{"compound": "Ga2NaKH8", "space_group": "R-3m", "method": "DFT-r2SCAN", "theoretical least direct gap [eV]": 5.40}
{"compound": "half-Heusler InLiSi", "method": "DFT-HSE06", "theoretical least direct gap [eV]": 1.20, "theoretical band gap with spin-orbit coupling [eV]": 0.50}
{"compound": "AgLa3GeSe7", "space_group": "P63", "method": "DFT-HSE06", "theoretical least direct gap [eV]": 2.29, "theoretical band gap with spin-orbit coupling [eV]": 2.11, "theoretical least direct gap with spin-orbit coupling [eV]": 2.18}
{"compound": "lanthanum aluminium oxide (LaAlO3)", "space_group": "P-1", "method": "DFT-HSE06", "theoretical least direct gap [eV]": 6.06, "theoretical band gap with spin-orbit coupling [eV]": 6.01, "experimental value": "LaAlO3 (R-3c): band gap = 5.6 eV (single crystal, optical measurement); LaAlO3 (perovskite, R-3c): band gap = 5.6 eV"}
{"compound": "CrVO3", "space_group": "P1", "method": "DFT-HSE06", "theoretical least direct gap [eV]": 2.52}
{"compound": "CsLiB2Cl8", "space_group": "R-3", "method": "DFT-HSE06", "theoretical least direct gap [eV]": 7.74, "theoretical band gap with spin-orbit coupling [eV]": 7.67}
{"compound": "C15H10N4O2", "space_group": "P-1", "method": "DFT-HSE06", "theoretical least direct gap [eV]": 3.77, "theoretical band gap with spin-orbit coupling [eV]": 3.76}
{"compound": "UTl2Cl6", "space_group": "C2/m", "method": "DFT-HSE06", "theoretical least direct gap [eV]": 3.22}
{"compound": "Cd4TeSe3", "space_group": "R3m", "method": "DFT-HSE06", "theoretical least direct gap [eV]": 0.91, "theoretical band gap with spin-orbit coupling [eV]": 0.62, "theoretical least direct gap with spin-orbit coupling [eV]": 0.62}
{"compound": "VZnBi2O6", "space_group": "Cm", "method": "DFT-HSE06", "theoretical least direct gap [eV]": 2.70, "theoretical band gap with spin-orbit coupling [eV]": 2.27}
{"compound": "Hf2TeS6", "space_group": "C2/m", "method": "r2SCAN+rVV10", "theoretical least direct gap [eV]": 1.54, "theoretical band gap with spin-orbit coupling [eV]": 1.35}
{"compound": "PdCuSbS3", "space_group": "P212121", "method": "DFT-HSE06", "theoretical least direct gap [eV]": 1.34, "theoretical band gap with spin-orbit coupling [eV]": 1.31, "theoretical least direct gap with spin-orbit coupling [eV]": 1.31}
{"compound": "CsRb2KTe2O6", "space_group": "P321", "method": "DFT-HSE06", "theoretical least direct gap [eV]": 4.86, "theoretical band gap with spin-orbit coupling [eV]": 4.65, "theoretical least direct gap with spin-orbit coupling [eV]": 4.85}
{"compound": "NpMgNaCl6", "space_group": "P-31c", "method": "DFT-HSE06", "theoretical least direct gap [eV]": 3.97}
{"compound": "NiRaO2", "space_group": "Cmcm", "method": "DFT-HSE06", "theoretical least direct gap [eV]": 2.67, "theoretical band gap with spin-orbit coupling [eV]": 2.67}
{"compound": "KCdZn2B2O6F", "space_group": "P-31c", "method": "DFT-HSE06", "theoretical least direct gap [eV]": 5.02, "theoretical band gap with spin-orbit coupling [eV]": 4.64}
{"compound": "IrY2O6", "space_group": "P42/mnm", "method": "DFT-HSE06", "theoretical least direct gap [eV]": 1.84}
{"compound": "C9H12N4O2S", "space_group": "C2/m", "method": "DFT-HSE06", "theoretical least direct gap [eV]": 3.77, "theoretical band gap with spin-orbit coupling [eV]": 3.74}
{"compound": "Al4InS7", "space_group": "Pmn21", "method": "DFT-r2SCAN", "theoretical least direct gap [eV]": 1.05}
{"compound": "CrAgRb2S4", "space_group": "Fddd", "method": "DFT-HSE06", "theoretical least direct gap [eV]": 1.40}
{"compound": "Pb2CaI6", "space_group": "R-3m", "method": "DFT-HSE06", "theoretical least direct gap [eV]": 3.09, "theoretical band gap with spin-orbit coupling [eV]": 2.18, "theoretical least direct gap with spin-orbit coupling [eV]": 2.18}
{"compound": "UBr3F", "space_group": "C2/m", "method": "r2SCAN+rVV10", "theoretical least direct gap [eV]": 1.16, "theoretical band gap with spin-orbit coupling [eV]": 0.97}
{"compound": "iridium(III) fluoride (IrF3)", "space_group": "C2/m", "method": "DFT-HSE06", "theoretical least direct gap [eV]": 3.96, "theoretical band gap with spin-orbit coupling [eV]": 3.67, "theoretical least direct gap with spin-orbit coupling [eV]": 3.84}
{"compound": "Li2YbNb2O7", "space_group": "Imm2", "method": "DFT-HSE06", "theoretical least direct gap [eV]": 0.50}